DFT results

Calculations on C [Fd-3m] with rev-vdW-DF2 yield a volume of 6 Å³ per atom. Experiment gives it a volume of 5.67 Å³/atom (293 K, diffraction). With CHGNet 0.3.0 (machine-learned potential), we obtain for PtAuCuAl [Pmmm] (at 9 GPa) (remark: doubtful: it relaxed to a cell whose proportions differ from the given one's by over 8%) a volume of 14 Å³ per atom. Calculations on LiNbO3-type ZnGeO3 [R3c] (biaxial ε_∥ = +2%, (0001) plane) with GGA-PBEsol yield a volume of 10 Å³ per atom. Calculations on Ti [Fm-3m] with SCAN yield a volume of 17 Å³ per atom. When Ti (P63/mmc) is measured, the volume is 17.64 Å³/atom (diffraction). With GFN1-xTB (tight binding), we obtain for Mo3VS7Se [Cm] (remark: doubtful: it relaxed to a cell whose proportions differ from the given one's by over 8%) a volume of 17 Å³ per atom. Calculations on SnGe9 [Imm2] (at 6 gigapascals) with GFN1-xTB (tight binding) yield a volume of 23 Å³ per atom. With CHGNet 0.3.0 (machine-learned potential), we obtain for Li2PbMgP2O8 [P-3] (-1.6% uniaxial strain along [11-20]) a volume of 11 Å³ per atom. With GGA-PBE, we obtain for L12 ScPd3 [Pm-3m] a volume of 16 Å³ per atom. Experiment gives it a volume of 15.63 Å³/atom (diffraction). Calculations on ZrMoTi2O8 [C222] with GGA-PBE yield a volume of 13 Å³ per atom. Calculations on Mo3WS8 [Imm2] (+1% biaxial strain in the (010) plane) with PBE+D3(BJ) yield a volume of 18 Å³ per atom. With rigid-ion Morse (force field), we obtain for NiCr2O4 [Fd-3m] a volume of 10 Å³ per atom. When NiCr2O4 (Fd-3m) is measured, the volume is 10.24 Å³/atom (302 K, diffraction). With GGA-PBE, we obtain for In3GaSbP3 [R3m] a volume of 27 Å³ per atom. Calculations on CaZrO3 [Pnma] with LDA yield a volume of 12 Å³ per atom. In experiments on it, the volume is 12.87 Å³/atom (diffraction). Calculations on Li2AgGe [R-3m] (at 3 gigapascals) with r²SCAN yield a volume of 15 Å³ per atom. As measured, Li2AgGe (R-3m) at ambient pressure has a volume of 15.20 Å³/atom (150 K, diffraction). With GGA-PBE, we obtain for M'-YTaO4 [P2/c] (biaxial ε_∥ = -2.25%, (001) plane) a volume of 12 Å³ per atom. Experiment gives unstrained YTaO4 (P2/c) a volume of 12.21 Å³/atom (diffraction). Calculations on gamma-Y2Si2O7 [P21/c] (-1.5% biaxial strain in the (001) plane) with GGA-PBEsol yield a volume of 13 Å³ per atom. Experimentally, unstrained Y2Si2O7 (C2/m) has a volume of 12.92 Å³/atom (280 K, diffraction). With GGA-PBEsol, we obtain for ZrNbO4 [P4/mmm] a volume of 10 Å³ per atom. With GGA-PBEsol, we obtain for Sr2ZrGeO6 [Fm-3m] (at 5 GPa) a volume of 12 Å³ per atom. With GGA-PBE, we obtain for PbGe7 [Pmm2] a volume of 26 Å³ per atom. With SevenNet-l3i5 (machine-learned potential), we obtain for AuPb4 [Fd-3m] a volume of 33 Å³ per atom. With GGA-PBE, we obtain for Mg3CdZn4O8 [Pm] (biaxial ε_∥ = +1.5%, (001) plane) a volume of 13 Å³ per atom. Calculations on LiScAs2O7 [C2] with LDA yield a volume of 12 Å³ per atom. With GGA-PBE, we obtain for RbZn2BO3Cl2 [R32] a volume of 23 Å³ per atom. With SevenNet-0 (machine-learned potential), we obtain for α-Sr2VO4 [I4/mmm] a volume of 14 Å³ per atom. Measurements on it find a volume of 13.22 Å³/atom (diffraction).